Formula; Symmetry; System; Method; Remark; Result; observed
Sr2ZrRuO6; P4/mbm; -; MACE-MPA-0 (machine-learned potential); -; formation energy per atom -2.66 eV per atom; -
Nb₆InPb; Pm-3; -; GGA-PBE; -; density of states N(E) averaged over approximately E_F ± 0.2 eV 1.467 states/eV per atom; -
SnSi₃C₂Ge₂; Cm; (001)-plane biaxial strain: +0.5%; GGA-PBE; -; volume per atom 17.0 Å^3/atom; -
MgCd₂O₃; P-3m1; (0001)-plane biaxial strain: +2%, cell clamped out of plane; GGA-PBE; -; "average distance from each atom to its closest neighbor 2.307 Å; shortest Cd–X distance (X in the first shell) 2.387 Å; longest Cd–neighbour distance in the first coordination sphere 2.413 Å"; -
WAlN2; P3m1; +3% biaxial strain in the (0001) plane; GGA-PBE; -; lattice strain perpendicular to the (0001) planes -1.682 %; -
HfZr₂SnO₈; I-42m; -; GGA-PBEsol; -; formation energy per atom -3.10 eV per atom; -
MgGeAs2; Pna21; -; PET-OMat-S (machine-learned potential); -; lowest ω_opt(Γ) (< 0 if imaginary) 51.27 1/cm; -
Cu₂AlSn; P-6m2; -; GGA-PBEsol; -; formation energy per atom -0.05 eV per atom; -
orthorhombic CrVO4; Cmcm; +1.6% biaxial strain in the (010) plane; GGA-PBEsol; not the ground state; volume per atom 11.5 Å^3/atom; unstrained CrVO4 (Cmcm): volume = 11.38 Å³/atom (diffraction)
Mn₃WP₂As₂; Pm; -; PET-OMat-S (machine-learned potential); -; compression modulus 125 GPa; -
Mg₅ZnS₆; Cmmm; -; r2SCANh; -; computed smallest direct gap 2.808 eV; -
B2 IrAl; -; pressurized to 4 GPa; optB88-vdW; doubtful; density of states N(E) averaged over approximately E_F ± 0.2 eV 0.261 states/eV per atom; -
rock-salt CdTe; Fm-3m; -; PET-OMAD-S (machine-learned potential); -; volume per atom 26.9 Å^3/atom; CdTe (F-43m): volume = 34.01 Å³/atom (diffraction)
KNa₅S₆; Amm2; -; PET-MAD-S 1.6 (machine-learned potential); -; formation energy per atom -1.03 eV per atom; -
Mg₂NiF₆; P4₂/mnm; -; r²SCAN; -; magnetic moment 0.22 Bohr magnetons per atom; -
cubic MoC; Fm-3m; -; GGA-PBE; -; formation energy per atom 0.09 eV per atom; MoC (phase not stated): formation enthalpy = -8.368 kJ/mol (298 K)
orthorhombic ZnGeN2; Pna21; -; LDA; doubtful: it includes the strain energy of another functional's geometry; formation energy per atom -0.48 eV per atom; -
Hf₂SnGeO₈; Cmm2; -; GGA-PBEsol; -; "hole conductivity effective mass (directional harmonic mean) 1.791 m_0; Hill shear modulus 105.0 GPa; Young's modulus (Voigt–Reuss–Hill average) 271.2 GPa; Poisson's ratio (Voigt–Reuss–Hill average) 0.291; polycrystalline longitudinal elastic wave velocity v_l 6.642 km/s"; -
MgTiH₃; Cmcm; -; r²SCAN; -; density of states N(E) averaged over approximately E_F ± 0.2 eV 0.308 states/eV per atom; -
WMoS₄; P-6m2; (0001)-plane biaxial strain: +2.25%; PET-OMat-S+D3(BJ) (machine-learned potential); -; volume per atom 18.2 Å^3/atom; -
SiGa; I-4m2; -; r²SCAN; -; "calculated density 4.830 g/cm^3; average distance from each atom to its closest neighbor 2.582 Å; a 4.983 Å; lattice parameter c 2.708 Å; ⟨d⟩ from the Ga site to its 6 NNs 2.624 Å"; -
VFeC; P3m1; at 8 GPa; AM05; -; "density of states N(E) averaged over approximately E_F ± 0.2 eV 1.034 states/eV per atom; mean Fermi velocity ⟨v_F⟩ 2.303 10⁵ m/s; spin polarization P close to the Fermi level -5.52 %; largest local magnetic moment (spin contribution) 0.527 Bohr magnetons"; -
Mo₂Se₃Te; P3m1; (0001)-plane biaxial strain: +1.6%, cell clamped out of plane; PBE+D3(BJ); -; lowest ω_opt(Γ) (< 0 if imaginary) 29.14 1/cm; -
TiSiO4; Cmmm; -; RPBE+U; -; volume per atom 9.6 Å^3/atom; -